compound & space group & system & method & remark & result & experiment \\
\hline
Mg₂CdZnTe₄ & No. 1 & neutral V_Zn (site 1 of 2), 32 atoms per supercell, pure elements as reference & PBE & - & formation enthalpy 2.7 eV & - \\
TeMoO₆ & No. 99 & - & SevenNet-l3i5 (machine-learned potential) & - & volume per atom 14 Å^3/atom & - \\
Sn₄GeSi₃ & No. 160 & In_Sn (site 1 of 4), +1% equibiaxial strain parallel to (0001), In doping level 6.25% & revPBE & - & average DOS within approximately ±0.4 eV of the Fermi level 0.200 states/eV per atom & - \\
SnGeTe2 & Cm & (010) surface, 6.4 Å film & LAK & - & IP 4.4 eV & - \\
t-ZrO₂ & - & (100) facet, d_slab = 10.8 Å & PBEsol & doubtful: the cells may differ in a second way, such as a distortion that only some of them made, so their differences needn't come from the stated change & mean nearest-neighbour distance 2.026 angstrom; height difference between the highest and lowest nuclei in the film 9.393 angstrom; minimum interatomic distance 1.994 angstrom & - \\
ScAlO₃ & No. 161 & (11-20) facet, d_slab = 10.1 Å & PBE & - & IP 6.7 eV & - \\
AgGaSSe & No. 9 & (010) facet, d_slab = 4.1 Å & r2SCAN+rVV10 & - & calculated minimum direct band gap 2.907 eV & AgGaSSe (alloy, I-42d): band gap = 2.33 eV (nanostructure, UV-vis absorption edge extrapolation) \\
Ga₃Al₂P₄As & No. 160 & - & BLYP & - & electron effective mass m* 0.13 m₀ & - \\